First-principles data

Compound  Space group  Case  Functional  Remark  Calculated minimum direct energy gap [eV]  measured
Ba₂CoO₆W  Fm-3m  -  DFT-HSE06  -  3.53  -
monoclinic potassium hexafluoroyttrate  -  -  DFT-HSE06  -  8.68  -
aluminum arsenide  -  -  PBE+D3  -  2.04  smallest direct gap 3.14 eV (zincblende, 300 K, transmission)
Cs2ZnGe3Te8  P212121  -  RPBE  it relaxed far from the starting structure  0.70  band gap 1.07 eV (orthorhombic)
Na$_6$Si$_3$OS$_8$  P2$_1$/c  using the r²SCAN-relaxed structure  HSE06 with spin-orbit coupling  -  4.68  -
CsYCdSe$_3$  Cmcm  -  r2SCANh  -  3.26  optical gap 2.54 eV (for light along the 11.1 Å axis, at an unstated temperature, by optical absorption, on a single crystal)
OsSb2  Pnnm  -  optB86b-vdW  -  0.77  -
NaInTe$_2$  I4/mcm  structure relaxed with r2SCAN+rVV10  HISS  -  1.81  -
Rb2Zn3(SeO3)4  P21/c  -  optB86b-vdW  -  4.07  -
lithium metasilicate  Cmc2$_1$  using the r²SCAN-relaxed structure  r2SCANh  -  7.28  -
AgNbO3  Pbcm  -  B3LYP  -  3.88  optical gap 2.8 eV (roughly, at an unstated temperature, by optical absorption, on a polycrystal)
Ba$_2$B$_6$O$_9$(OH)$_4$  P2$_1$  using the r²SCAN-relaxed structure  B3LYP  -  7.55  -
skutterudite cobalt triantimonide  -  using the r²SCAN-relaxed structure  GLLB-SC  -  0.26  band gap 0.23 eV (skutterudite)
cubic lithium iodide  -  -  optB88-vdW  -  4.41  band gap 6.1 eV (NaCl structure)
CsYZnSe$_3$  Cmcm  structure relaxed with r2SCAN+rVV10  PBE0  -  3.80  optical gap 2.29 eV (orthorhombic, (001) face)
RbSn$_2$Br$_5$  I4/mcm  structure relaxed with r2SCAN+rVV10  LC-ωPBE  -  7.76  optical gap 3.08 eV (powder, 295 K, diffuse reflectance)
Li$_2$In$_2$GeS$_6$  Cc  using the r²SCAN-relaxed structure  G0W0@r2SCAN  -  3.77  band gap 3.45 eV (powder)
CuNb$_3$O$_8$  P2$_1$/c  using the r²SCAN-relaxed structure  r2SCAN0  -  2.68  smallest direct gap 1.45 eV (powder, optical absorption edge)
Cs$_2$HgSe$_2$  Pbam  -  BLYP  -  1.64  band gap 2.9 eV (powder, diffuse reflectance)
Li$_2$ZnGe  F$\bar{4}$3m  -  HSE06+D3  -  1.85  -
strontium magnesium fluoride  P2$_1$  using the r²SCAN-relaxed structure  G0W0@r2SCAN  -  11.58  -
corundum-type titanium sesquioxide  -  -  PBE0  -  2.63  -
Ba$_2$SmInTe$_5$  Cmc2$_1$  structure relaxed with r2SCAN+rVV10  r2SCAN0  4f levels left out  2.19  -
Ba3NiTa2O9  P-3m1  -  r2SCANh  -  4.78  -
Cu$_4$O$_3$  I4$_1$/amd  using the r²SCAN-relaxed structure  B3LYP  -  2.63  Cu4O3 (paramelaconite, I41/amd): smallest direct gap 1.37 eV (film, 300 K, UV-Vis-NIR transmission and reflectance)
cadmium metasilicate  P2$_1$/c  -  PBE0  -  5.21  band gap 5.1 eV (powder, 10 K, synchrotron UV-VUV luminescence excitation edge)
NaCl-type neodymium mononitride  -  using the r²SCAN-relaxed structure  DD-r2SCANH  4f levels left out  0.46  -
Ca$_5$(BO$_3$)$_3$F  Cm  -  HSEsol  -  5.99  -
delafossite LaCuO$_2$  R$\bar{3}$m  -  PBE+D3  -  2.50  -
InSb2S4Cl  C2/m  -  r2SCAN0  -  3.06  band gap 1.8 eV (UV-vis diffuse reflectance)
lead monoxide  P4/nmm  -  r2SCAN, corrected for spin-orbit coupling  -  2.38  smallest direct gap 2.84 eV (300 K, optical absorption)
Na$_2$ZnGe$_2$S$_6$  Cc  using the r²SCAN-relaxed structure  PBE0  -  4.20  band gap 3.25 eV